DFT results

monoclinic In4GaAlN6 in No. 8
functional: PET-MAD-S 1.6 (machine-learned potential)
Debye temperature derived from elastic moduli: 468.3 K

trigonal Ta3NbN4 in No. 156
functional: MACE-MPA-0 (machine-learned potential)
bulk modulus B: 227 GPa

Na2NiCoAs2 in P-4m2
functional: DFT (PBE)
N(E) within ~0.2 eV of E_F: 0.665 states/eV per atom
spin polarization ratio near the Fermi energy: -1.03 %
largest local magnetic moment (spin contribution): 1.118 μ_B

TaNbP2 in P-6m2
functional: DFT (PBE)
N(E) within ~0.2 eV of E_F: 0.593 states/eV per atom
⟨v_F⟩: 3.532 10⁵ m/s

tetragonal V5B2Si in No. 140, +1% [110] uniaxial strain
functional: vdW-DF-cx
N(E) within ~0.4 eV of E_F: 0.476 states/eV per atom

GaSe, sheet, +0.5% uniaxial strain along a shortest lattice vector
functional: HSE06@PBE
E_vac − E_CBM: 3.49 eV

monoclinic ZrMoSi4 in No. 3, +0.8% [001] uniaxial strain
functional: DFT (PBE)
volume: 15.1 Å3/atom

diamond cubic Si in Fd-3m
functional: r2SCAN meta-GGA
volume: 20.2 Å3/atom
experimental value: volume 20.02 Å³/atom (298 K, diffraction)

trigonal TiSnO in No. 156
functional: DFT (PBE)
formation energy from the elements: -1.47 eV atom⁻¹

BaWSb2 in I4/mmm
functional: DFT (PBEsol)
remark: doubtful
N(E) within ~0.2 eV of E_F: 0.434 states/eV per atom

monoclinic Pd2TeSe3 in No. 4, (010) plane strained biaxially by -0.75%
functional: DFT (PBEsol)
maximum first-shell Pd–neighbour separation r_max: 2.674 Å
lattice strain perpendicular to the (010) planes: 0.926 %

monoclinic Sn3Si3N8 in No. 6, (010) plane strained biaxially by -1.2%
functional: HSE06@PBE
computed minimum direct band gap: 3.010 eV

HfTiO4 in C2/m, +3% biaxial strain in the (010) plane
functional: DFT (PBE)
volume: 13.5 Å3/atom

wurtzite aluminum antimonide, (0001) plane strained biaxially by +2.25%
functional: DFT-LDA
remark: without LO-TO splitting
highest optical phonon frequency at Γ: 317 cm^-1
experimental value: unstrained AlSb (F-43m): highest zone-centre phonon 319 cm⁻¹ (infrared reststrahlen reflectivity)

rhombohedral Li2MgMn3O8 in No. 166, (0001) plane strained biaxially by -1.6%
functional: DFT (PBE)
volume: 9.8 Å3/atom

orthorhombic CoNiB2 in No. 38, (001) plane strained biaxially by -3%
functional: DFT (PBEsol)
remark: doubtful
average of the two in-plane principal stresses (tension taken as positive): -15.64 GPa

Li2TaNbO6 in P4/m
functional: HSE06@PBE
computed minimum direct band gap: 4.243 eV

BaCuFeAs2 in F222
functional: PET-OMat-S (machine-learned potential)
formation energy from the elements: -0.48 eV atom⁻¹

rhombohedral In3Al2As3P2 in No. 160
functional: DFT (PBE)
computed minimum direct band gap: 0.345 eV

W2Mo2S5Se3 in P3m1, +3.6% biaxial strain in the (0001) plane, other dimensions held
functional: r2SCAN+D3(BJ)
remark: without LO-TO splitting
highest optical phonon frequency at Γ: 429 cm^-1

trigonal MnZnOS in No. 156
functional: DFT (PBE)
remark: without LO-TO splitting
highest optical phonon frequency at Γ: 428 cm^-1

orthorhombic Mn7Co in No. 47
functional: PET-OMat-S (machine-learned potential)
arithmetic mean of the Voigt and Reuss shear moduli: 79.51 GPa
polycrystalline Young's modulus (Hill): 185.6 GPa

trigonal InVNAs in No. 156
functional: PET-OMat-S (machine-learned potential)
min. optical phonon freq. at Γ (imag. as negative): -48.82 cm^-1

trigonal Mg2SiO4 (magnesium orthosilicate) in No. 164, +3% equibiaxial strain in (10-10), other strain components zero
functional: PET-OMat-S+D3(BJ) (machine-learned potential)
remark: without LO-TO splitting
highest optical phonon frequency at Γ: 905 cm^-1
experimental value: unstrained Mg2SiO4 (spinel, Fd-3m): highest zone-centre phonon 837 cm⁻¹ (powder, micro-Raman)